DFT (PBE) run on Ga4 N3 Sb1 (space group P-43m, no. 215) (remark: doubtful) finished: density of states within about 0.2 eV of the Fermi level = 0.230 states/eV per atom
rev-vdW-DF2 run on Hf1 S4 V1 (space group P-3m1, no. 164), -3.6% biaxial strain in the (0001) plane finished: strain normal to the (0001) plane = 1.595 %
DFT (PBE) run on Ge2 O12 Si1 Zr3 (space group P2, no. 3) finished: calculated smallest direct gap = 4.598 eV
DFT-LDA run on Ag2 Ni1 Sn1 (space group F-43m, no. 216), on the lattice of Cu2NiSn finished: net moment = 0.00 μB per atom
DFT (r2SCAN) run on Co2 Cs2 F9 K1 (space group P6_3/mmc, no. 194) finished: net moment = 0.57 μB per atom
RPBE run on Co2 Fe3 Pt1 (space group P4/mmm, no. 123) finished: net moment = 2.05 μB per atom
PET-OMat-S (machine-learned potential) run on Mn1 Ni2 Pt1 (space group R-3m, no. 166) (remark: not the ground state) finished: energy of formation = -0.02 eV per atom
DFT (r2SCAN) run on Al1 Co2 Mo1 (space group Fm-3m, no. 225), -3% uniaxial strain along [001] finished: density of states within about 0.2 eV of the Fermi level = 0.532 states/eV per atom, mean Fermi velocity = 3.224 10⁵ m/s, spin polarisation near the Fermi level = 91.63 %, largest spin moment on one atom = 1.318 μB
PET-OMat-S (machine-learned potential) run on Al2 Au2 Hf1 Zr1 (space group P-62m, no. 189) finished: lowest optical phonon at the zone centre (negative if imaginary) = 74.99 cm⁻¹
SCAN run on zinc-blende AlAs (space group F-43m), +2.4% uniaxial strain along [001] finished: mean electron mass = 0.32 electron masses [expt.: unstrained AlAs (F-43m): electron mass = 0.71 m_e (low temperature)]
DFT (PBE) run on Ge1 Si3 Ta1 V3 (space group Pmm2, no. 25) finished: density of states within about 0.2 eV of the Fermi level = 0.649 states/eV per atom
DFT (PBE) run on C2 Hf2 N1 Nb1 (space group P3m1, no. 156) finished: volume = 11.9 Å³ per atom
PBE+D3(BJ)-ATM run on In2GaAlS6 (space group P-6m2) finished: hole mass (harmonic mean over directions) = 0.844 m_e, shear modulus (Hill average) = 29.79 GPa, Young's modulus (Hill average) = 79.56 GPa, elastic constant C11 = 114.5 GPa, elastic constant C12 = 81.02 GPa
DFT (r2SCAN) run on Ni7AuIn4 (space group P2/m) finished: shortest distance from In to its first shell of neighbours = 2.513 Å, longest distance from In to its first shell of neighbours = 3.338 Å
MEAM (force field) run on Ni3Al4 (space group C2/m) (remark: doubtful: it relaxed to a cell whose proportions differ from the given one's by over 8%) finished: shear modulus (Hill average) = 45.74 GPa, Young's modulus (Hill average) = 121.0 GPa
DFT-LDA run on Mn2PBr (space group P3m1) (remark: doubtful: the cell isn't fully relaxed) finished: volume = 16.9 Å³ per atom
DFT (PBEsol) run on Cr1 Mo2 N4 Nb1 (space group P2/m, no. 10), +2.25% uniaxial strain along [100] finished: longest distance from Mo to its first shell of neighbours = 2.213 Å, mean transverse strain = -0.550 %
rev-vdW-DF2 run on CuBiSCl2 (space group Cmcm) finished: calculated smallest direct gap = 0.654 eV [expt.: optical gap = 1.25 eV (at an unstated temperature, by diffuse reflectance, on a polycrystalline sample)]
PET-MAD-S 1.6 (machine-learned potential) run on Te8 W1 Zr1 (space group P422, no. 89) finished: bulk modulus = 29 GPa
PW91 run on O6 Si2 Ti1 (space group C222, no. 21), +1% biaxial strain in the (001) plane finished: volume = 16.1 Å³ per atom
WC run on ordered Sc0.5In0.5N (space group P4/mmm, no. 123), -0.75% uniaxial strain along [001] finished: mean electron mass = 0.12 electron masses
DFT (PBE) run on Mg14SiBi (space group Amm2), +1.5% biaxial strain in the (001) plane, other dimensions held finished: mean distance to the nearest neighbour = 3.125 Å, shortest distance from Mg to its first shell of neighbours = 3.051 Å, longest distance from Mg to its first shell of neighbours = 3.407 Å
DFT (PBE) run on Ba1 Hf2 O6 Sn1 (space group P4/mmm, no. 123) finished: mean electron mass = 0.62 electron masses
DFT (PBE) run on hP12-WB2, at 8 GPa finished: calculated band gap = 0.00 eV [expt.: WB2 (P63/mmc) at ambient pressure: band gap = 0 eV (metallic, no gap)]